## Ge4SeSnTe4 (#160), uniaxial strain ∥ [0001]: -0.75%
DFT-PBEsol results
strain energy: 0.229 meV per atom
uniaxial stress σ (positive in tension): -0.333 GPa

## wurtzite BP
GFN1-xTB (tight binding) results
G_VRH: 137.0 GPa
E_VRH: 321.0 GPa
c11: 360.9 GPa
c12: 76.61 GPa
c13: 43.23 GPa
c33: 417.7 GPa
observed: BP (F-43m): shear modulus = 157 GPa (polycrystal, derived from nanoindentation modulus and X-ray bulk modulus), Young's modulus = 324 GPa

## Li3AuO (Pm-3m)
DFT-PBEsol results
crystal density: 6.526 g/cm3
mean nearest-neighbour distance: 2.114 Å
unit-cell edge length a: 3.904 Å
mean distance d_avg of the 2 nearest atoms from the Li site: 1.952 Å

## As3Cu8Sb (#38)
PET-OMAD-S (machine-learned potential) results
bulk modulus K: 113 GPa

## wurtzite ZnTe (P63mc)
PBE+D3 results
remark: without LO-TO splitting
top zone-centre optical mode: 181 cm-1
observed: ZnTe (zinc blende, F-43m): highest zone-centre phonon = 177 cm⁻¹ (single crystal, 300 K, off-resonance Raman)

## PtCo7Ge7Si (Cm)
MACE-MPA-0 (machine-learned potential) results
lowest optical phonon frequency at Γ (imaginary shown as negative): 59.43 cm-1

## InN2Sc (#166)
B3LYP results
computed Eg: 3.50 eV

## Si (#12), under uniaxial strain of +3.6% in the [100] direction, other dimensions fixed
Tersoff (force field) results
lowest optical phonon frequency at Γ (imaginary shown as negative): 103.2 cm-1